First-principles data

When wurtzite InN [P6$_3$mc] (sheared by +3.6% between the [0001] and [1-100] axes) is calculated with DFT-PBEsol, the calculated band-gap energy is 0.00 eV. Experiment gives unstrained InN (P63mc) a band gap of 0.7 eV (300 K, direct).
We ran PBE0@PBE on anti-Ruddlesden–Popper Ca$_4$Bi$_2$O (uniaxial strain ∥ [001]: -1.5%) and found that its calculated band-gap energy is 2.14 eV.
When HfZr$_2$Ti$_2$N$_5$ [R-3m] (-2.4% biaxial strain in (0001), no Poisson relaxation) is calculated with DFT (LDA), the calculated band-gap energy is 0.00 eV.
When Ga2Al2GeO8 [C2/m] (+1% uniaxial strain along [010]) is calculated with HSE06@PBE, the calculated band-gap energy is 4.81 eV.
When alpha-SrSi$_2$ (+2.25% biaxial strain parallel to (001)) is calculated with DFT (LDA), the calculated band-gap energy is 0.00 eV. As measured, unstrained SrSi2 (P4132) has a band gap of 0.04 eV (infrared optical conductivity).
When Pb$_2$In [I4/mmm] is calculated with WC, the calculated band-gap energy is 0.00 eV.
We ran GW (G₀W₀@PBEsol) on Ga$_2$PCl [R3m] and found that its calculated band-gap energy is 2.27 eV.
We ran DFT (r2SCAN) on CdSn$_4$S$_2$Te$_3$ [I4mm] and found that its calculated band-gap energy is 0.00 eV.
We ran hybrid DFT (HSE06) on a sheet of MoZrTiS$_6$ and found that its calculated band-gap energy is 0.00 eV.
When WMoS$_2$Se$_2$ [Pm] (-1% biaxial strain parallel to (001)) is calculated with DFT-PBEsol, the calculated band-gap energy is 0.74 eV. Measurements on WMoS2Se2 (alloy, P63/mmc) find an optical gap of 1.74 eV (nanostructure, UV-Vis absorbance).
When Al$_3$Ga$_3$As$_4$P$_2$ [Cm] is calculated with HSE06@PBE, the calculated band-gap energy is 2.09 eV.
We ran HSE06@PBE on Ba$_2$ZrPbO$_6$ [Fm-3m] (-2% biaxial strain parallel to (111)) and found that its calculated band-gap energy is 4.21 eV.
We ran LAK on GaB2N2Sb [P3m1] and found that its calculated band-gap energy is 0.00 eV.
When HfPtS4 [P2/m] (+1% biaxial strain in the (100) plane) is calculated with GW (G₀W₀@PBE) (remark: doubtful: the step to a band edge, which was taken from another method's bands, may not hold here), the calculated band-gap energy is 1.32 eV.
When SnSi$_7$Ge$_8$ [Cm] (-1.2% biaxial strain parallel to (100)) is calculated with DFT (r2SCAN), the calculated band-gap energy is 0.50 eV.
We ran DFT-PBEsol on B$_3$PSb$_2$ [P3m1] and found that its calculated band-gap energy is 0.40 eV.
We ran vdW-DF-C09 on CuAlGeSe$_4$ [I-4] (-1% biaxial strain parallel to (100)) and found that its calculated band-gap energy is 0.98 eV. When unstrained CuAlGeSe4 (tetragonal) is measured, the band gap is 2.25 eV.
When Sb$_2$S$_3$ [C2/m] (-1.5% biaxial strain parallel to (001)) is calculated with PBE0@PBE, the calculated band-gap energy is 2.00 eV. Experimentally, unstrained Sb2S3 (Pnma) has a band gap of 1.7 eV (0 K).
We ran optB86b-vdW on cubic PbTiO$_3$ [Pm-3m] and found that its calculated band-gap energy is 1.61 eV.
We ran HSE06@PBE on zinc-blende AlP [F-43m] (-3% biaxial strain in the (110) plane) and found that its calculated band-gap energy is 1.86 eV. Experiment gives unstrained AlP (zincblende, F-43m) a band gap of 2.42 eV (300 K, indirect).
When GaAlN$_2$ [P3m1] (uniaxial strain ∥ [0001]: +1%) is calculated with HSE06@PBE, the calculated band-gap energy is 4.00 eV.
We ran HSE06@PBE on BaSrZr2O6 [Amm2] (+3.38% shear strain between [100] and [010]) and found that its calculated band-gap energy is 5.02 eV.
We ran DFT-PBEsol on niggliite (PtSn) (uniaxial strain ∥ [0001]: -1.5%) and found that its calculated band-gap energy is 0.00 eV. When unstrained PtSn (B8_1, P63/mmc) is measured, the band gap is 0 eV (a metal, no gap).
We ran HSE03 on Bi2Sb2S3Se3 [R3m] and found that its calculated band-gap energy is 0.60 eV.
We ran DFT (LDA) on In$_4$GaSb$_5$ [Imm2] and found that its calculated band-gap energy is 0.00 eV. Experimentally, Ga0.2In0.8Sb (alloy, F-43m) has a band gap of 0.23 eV (polycrystal, 300 K, electrical and optical).
We ran hybrid DFT (HSE06) on rutile SnO$_2$ and found that its calculated band-gap energy is 2.34 eV. Experiment gives it a band gap of 3.47 eV (298 K).
When rutile-type NiF$_2$ (+0.8% biaxial strain parallel to (001)) is calculated with DFT-PBE, the calculated band-gap energy is 1.32 eV. Experiment gives unstrained NiF2 (P42/mnm) a band gap of 9.0 eV.
We ran DFT (LDA) on kesterite Ag$_2$ZnSiSe$_4$ and found that its calculated band-gap energy is 0.75 eV.
We ran GW (G₀W₀@PBE) on CrSi2 [P6422] and found that its calculated band-gap energy is 0.47 eV. As measured, it has a band gap of 0.4 eV (hexagonal C40, quoted from earlier experiments).
When TiWO$_5$ [Pmn2$_1$] (+1% biaxial strain in (001), no Poisson relaxation) is calculated with HSEsol, the calculated band-gap energy is 2.56 eV.
When NbSi5C6 [P3m1] (+0.8% biaxial strain in the (0001) plane) is calculated with DFT (r2SCAN), the calculated band-gap energy is 0.00 eV.
We ran GW (G₀W₀@PBEsol) on Na$_2$HgO$_2$ [I4/mmm] and found that its calculated band-gap energy is 3.46 eV.